Compound  Space group  Method  Volume [Å³/atom]  lab value
Rb2LiNpCl6  C2/m  r2SCAN+rVV10  28  -
LiPbCu2Cl6  C2  r2SCAN+U+rVV10  23  -
SrZnPu2N4  Cmcm  r2SCAN  15  -
Sc3SiN  Cmcm  r2SCAN  16  -
KCo(SeO4)2  P-3  r2SCAN+U  14  -
K3Sc2NpSe6  C2/m  r2SCAN+rVV10  27  -
Fr3BiF7  Cm  r2SCAN  24  -
CrGeOS  P1  r2SCAN  18  -
Ba6AgBi2I3  C2/m  r2SCAN+rVV10  44  -
inverse spinel NiFe2O4  Imma  AM05  10  -
Y3GaN  Cmcm  r2SCAN  22  -
BaPtIO6  P312  r2SCAN  16  -
Ba4Al5  P63/mmc  r2SCAN  32  -
CuMg30SnO32  P4/mmm  r2SCAN  10  -
Ba3Pu2O5S2  Cmcm  r2SCAN  21  -
K3Np2O7  C2  r2SCAN  17  -
Ca5Ge2As  I4/mcm  r2SCAN  27  -
La4NiPt  P21/m  r2SCAN  29  -
NaTeCl6  C2/m  r2SCAN+rVV10  27  -
half-Heusler YNiSb  -  revTPSS  21  volume 20.96 Å³/atom (diffraction)
KF5  P-1  r2SCAN  16  -
Cs2UMo3O12  P2/c  r2SCAN+U  16  -
CsKBiF6  P-31c  r2SCAN  24  -
CeYCu2O2S2  P4mm  r2SCAN  16  -